DFT (PBEsol) run on USAs (space group P4/nmm) finished: lowest zone-center optical phonon frequency (negative if imaginary) = 74.74 cm⁻¹
DFT-LDA run on AgSnZnMnSe4 (space group C2), spiral magnetic structure, 120° turn angle finished: DOS within ~0.4 eV of EF = 0.320 states/eV per atom, largest single-site spin moment (m_max) = 3.695 μ_B, energy relative to the solution from a ferromagnetic initial guess = 74.68 meV per Mn atom
DFT (PBEsol) run on SrMnGa intermetallic (space group P4/nmm) finished: element-resolved orbital moment for the most magnetic element = 0.018 μ_B, Hill-averaged Poisson ratio = 0.224, longitudinal wave speed cL in a polycrystal = 3.571 km/s, polycrystalline transverse sound velocity = 2.130 km/s, Debye characteristic temperature from elastic data = 245.3 K
HSE06+D3(BJ) run on 1T-NbS2, pressure: 2 GPa finished: DOS within ~0.2 eV of EF = 0.405 states/eV per atom, average Fermi velocity = 6.267 10⁵ m/s
DFT-LDA run on Ti3Pt3GeSi2 (space group Imm2) finished: harmonic mean of the directional hole effective masses = 0.728 m0
OFR2 run on Mn5Fe2Co3 (space group P4/mmm) finished: magnetization M = 1.8 μB per atom
rev-vdW-DF2 run on SnS2 (tin sulfide) (space group R-3m), under uniaxial strain of +1.2% in the [1-100] direction finished: cell volume per atom = 24 A^3/atom
rVV10 run on C2H8ClN (space group C2/m) (remark: doubtful) finished: harmonic mean of the directional hole effective masses = 2.122 m0
DFT-LDA run on Ti5MoRh4 intermetallic (space group P4/mmm) finished: calculated electronic band gap = 0.0 eV
DFT-LDA run on Ga5Al3Se5S3 (space group P3m1), pressure: 1.5 GPa finished: calculated electronic band gap = 0.8 eV
r2SCAN meta-GGA run on TiCr2AlC2 (space group P63/mmc) finished: magnetization M = 0.6 μB per atom
r2SCAN meta-GGA run on Ca2PbO3 (calcium lead oxide) (space group P-3m1) finished: lowest zone-center optical phonon frequency (negative if imaginary) = 34.82 cm⁻¹
DFT (PBEsol) run on PtNi2Si4 (platinum nickel silicide) (space group R-3m) finished: lowest zone-center optical phonon frequency (negative if imaginary) = 74.46 cm⁻¹
DFT (PBEsol) run on Ca3ZnO (calcium zinc oxide) (space group Pm-3m), biaxially strained by -1% in the (110) plane finished: DOS within ~0.2 eV of EF = 0.681 states/eV per atom, ΔE vs. the undeformed cell = 1.482 meV atom⁻¹, average in-plane stress (σxx + σyy)/2 (tensile > 0) = -1.100 GPa
r2SCAN meta-GGA run on NiCuAl4 intermetallic (space group P3m1), (10-10) biaxial strain, ε∥ = -3%, ε⊥ = 0 finished: DOS within ~0.2 eV of EF = 0.291 states/eV per atom, average in-plane stress (σxx + σyy)/2 (tensile > 0) = -10.28 GPa
DFT (PBEsol) run on Zn3PbTe4 (space group P-43m) finished: cell volume per atom = 32 A^3/atom
MACE-MPA-0 (machine-learned potential) run on Fe2Si (iron silicide) (space group P-62m), pressure: 1.5 GPa (remark: doubtful: it relaxed to a cell whose proportions differ from the given one's by over 8%) finished: cell volume per atom = 11 A^3/atom
AM05 run on Ti3Cr5 intermetallic (space group Im-3m) finished: magnetization M = 0.3 μB per atom
HLE17 run on Fe3Ge (space group Fm-3m) finished: DOS within ~0.2 eV of EF = 0.895 states/eV per atom, average Fermi velocity = 3.139 10⁵ m/s, DOS spin polarization near EF = -62.59 %, largest single-site spin moment (m_max) = 2.612 μ_B [lab value: Fe3Ge (Pm-3m): ordered moment 2.2 μB (for Fe, by magnetisation measurements)]
WC run on CoCu intermetallic (space group P-6m2), pressure: 2 GPa finished: calculated electronic band gap = 0.0 eV
DFT (PBEsol) run on Fe3Co2Al3 intermetallic (space group R3m), pressure: 3 GPa finished: magnetization M = 0.4 μB per atom
r2SCAN meta-GGA run on Co3AgCu4 intermetallic (space group P2/m) finished: magnetization M = 0.7 μB per atom
DFT (PBEsol) run on MgMn2PbO6 (magnesium manganese lead oxide) (space group R3) finished: magnetization M = 0.6 μB per atom
r2SCAN+D3(BJ) run on Ti4SnS7Se3 (space group P3m1) finished: cell volume per atom = 21 A^3/atom
PET-MAD-S 1.6 (machine-learned potential) run on Sn (space group Cmcm), biaxially strained by +3% in the (001) plane finished: ΔE vs. the undeformed cell = 14.11 meV atom⁻¹, average in-plane stress (σxx + σyy)/2 (tensile > 0) = 1.944 GPa
r2SCAN meta-GGA run on Pd6PbSb (space group P4/mmm) finished: cell volume per atom = 17 A^3/atom
rev-vdW-DF2 run on AsSe (space group C2/c), at 3 GPa finished: harmonic mean of the directional hole effective masses = 0.585 m0
PET-MAD-S 1.6 (machine-learned potential) run on NaLaZr2O6 (sodium lanthanum zirconium oxide) (space group R3), under uniaxial strain of -2.25% in the [1-100] direction finished: ΔE vs. the undeformed cell = 4.122 meV atom⁻¹, uniaxial stress (+ tensile, − compressive) = -4.369 GPa
r2SCAN meta-GGA run on Np (space group P4/nmm), biaxially strained by +2.4% in the (001) plane finished: out-of-plane strain ε⊥ for the (001) orientation = -2.267 %
MACE-MPA-0 (machine-learned potential) run on RhCo intermetallic (space group R-3m) finished: enthalpy of formation = 0.1 eV atom⁻¹
HISS run on Cu4Rh2NiAl7 intermetallic (space group C2/m), same cell size and shape as Ru4Rh2NiAl7 finished: DOS within ~0.4 eV of EF = 0.226 states/eV per atom
HSE06 hybrid DFT run on Ge5S3Se6Te (space group P3m1) finished: DOS within ~0.4 eV of EF = 0.187 states/eV per atom